Hf2InC MAX phase (space group P63/mmc) was studied in LAK, where its density of states within about 0.2 eV of the Fermi energy equals 0.231 states/eV per atom.

Within PBEsol, rhombohedral Bi2RuFeO6 (space group R3) (-2.4% biaxial strain in the (0001) plane) is found to have a volume per atom of 12.1 A^3/atom.

orthorhombic Mg2Zn3O5 (space group Imm2) (-1% biaxial strain in the (001) plane) was studied in PBEsol, where its average electron effective mass equals 0.24 m_e.

Within GW (G₀W₀@PBE), rock-salt lead sulfide is found to have a calculated band-gap energy of 0.81 eV. When it is measured, the band gap is 0.42 eV (NaCl type).

rhombohedral PtPdCo4 (space group R-3m) was studied in rSCAN, where its magnetic moment equals 1.43 μB per atom.

Within PBE, L12 Fe3Ge is found to have a density of 8.183 g/cm^3, a nearest-neighbor distance averaged over all atoms of 2.583 Å, an a of 3.653 Å and an avg. NN distance at the Ge site (12 neighbors) of 2.583 Å. In the lab, Fe3Ge (Pm-3m) shows a = 3.66 Å (cubic L1_2 (ε1)).

trigonal MgHgZn2O4 (space group P3m1) was studied in PBE, where its lowest zone-center optical phonon frequency (negative if imaginary) equals 26.79 cm^-1.

Within PBEsol, trigonal GaAlP2 (space group P3m1) (at 0.5 GPa) is found to have a lowest zone-center optical phonon frequency (negative if imaginary) of 85.87 cm^-1 and a relative permittivity εr (electronic contribution, averaged over directions) of 9.446.

trigonal Cu3Mn3AsSb2 (space group P3m1) was studied in PBEsol, where its a equals 4.174 Å, its c-axis length equals 10.20 Å, its density equals 7.272 g/cm^3 and its nearest-neighbor distance averaged over all atoms equals 2.514 Å.

Within B3PW91, HgS (space group P63mc) (+0.75% biaxial strain in the (0001) plane) is found to have a calculated band-gap energy of 0.00 eV. Measurements on unstrained HgS (P3121) find a band gap of 2.0 eV (red form).

tetragonal Ba2TiZrO6 (space group P4/mmm) (at 1.5 GPa) was studied in PBEsol, where its calculated band-gap energy equals 1.85 eV. Experiment gives Ba2TiZrO6 (alloy, Pm-3m) at ambient pressure a band gap of 3.3 eV (diffuse reflectance).

Within MACE-MPA-0 (machine-learned potential), orthorhombic CdMnGeO4 (space group Imma) (+2.4% biaxial strain in the (001) plane) is found to have an E_strained − E_unstrained of 6.318 meV/atom and a mean in-plane stress σ∥ (positive = tensile) of 3.294 GPa.

Within PBE, RhRu2Ni (space group P3m1) is found to have a formation energy per atom of 0.04 eV atom⁻¹.

anti-CdCl2-type cesium oxide (+2.4% biaxial strain in the (0001) plane, other dimensions held) was studied in LDA (remark: without LO-TO splitting), where its highest optical phonon frequency at Γ equals 308 cm^-1.

Within PBE+D3(BJ), HfMoS4 (space group P2/m) (remark: without LO-TO splitting) is found to have a highest optical phonon frequency at Γ of 361 cm^-1.

Within r²SCAN+rVV10, WMo3S3Te5 (space group Cm) (+3.6% shear strain between [010] and [001]) is found to have a directionally averaged hole effective mass (harmonic mean) of 1.894 m_e, an E_strained − E_unstrained of 5.730 meV/atom and a shear stress of 2.225 GPa.